Computed values

formula & symmetry & system & functional & remark & result & experiment \\
\hline
3R-tungsten diselenide & R3m & - & r2SCAN+D3(BJ) & - & volume 20.6 Å³/atom & WSe2 (P63/mmc): volume 20.15 Å³/atom (diffraction) \\
AlN2Y & P-4m2 & Ge-for-Al substitution, on 1 of 8 sublattice sites & r2SCAN+SOC & doubtful: it includes the strain energy of another functional's geometry & substitution energy 3.47 eV & - \\
AsPSr2Zn & - & (100)-cut slab, ~14 Å thick, indexed on the ordered crystal's axes, outermost P replaced by N & HSE06 & - & computed band gap 1.06 eV & - \\
high-pressure clinoenstatite (magnesium metasilicate) & C2/c & Ge-for-Si substitution, on 1 of 12 sublattice sites & PET-OMat-S (machine-learned potential) & - & substitution energy 3.38 eV & - \\
LiLuSTe & P3m1 & - & DD-RSH-CAM & - & computed widest gap near the Fermi level 2.932 eV; computed gap between filled and empty levels 2.932 eV & - \\
Co2FeNiSe6 & R3 & - & r²SCAN & - & density of states within about 0.4 eV of the Fermi level 0.543 states/eV per atom & - \\
CrNa2O4Sc & P2/m & - & PBEsol & - & computed widest gap near the Fermi level 1.275 eV; computed gap between filled and empty levels 1.275 eV & - \\
Ca3In3Sn2(010) surface & Cmcm & 11.6-Å-thick slab & r²SCAN & - & mean distance to the nearest neighbour 3.067 Å; distance between the film's outermost nuclei 9.351 Å; shortest distance between two atoms 2.931 Å & - \\
tetragonal germanium disulfide & I-42d & neutral Xe interstitial, Ge-rich environment, 30 atoms per supercell & vdW-DF-cx & doubtful: it includes the strain energy of another functional's geometry & formation energy 3.06 eV & - \\
AgCuS & Pnma & (100) surface, 15.9 Å film & r²SCAN & - & mean distance to the nearest neighbour 2.324 Å; distance between the film's outermost nuclei 15.13 Å; shortest distance between two atoms 2.234 Å & - \\
TaRu5Si4 & P4/mmm & (101) surface, 11.4 Å film & r²SCAN & - & density of states within about 0.2 eV of the Fermi level 0.386 states/eV per atom & - \\
HfZr3N2 & P-3m1 & neutral N vacancy (next to 2 Hf and 4 Zr), 36-atom cell, from the pure elements & PET-OMAD-S (machine-learned potential) & - & formation energy 4.40 eV & - \\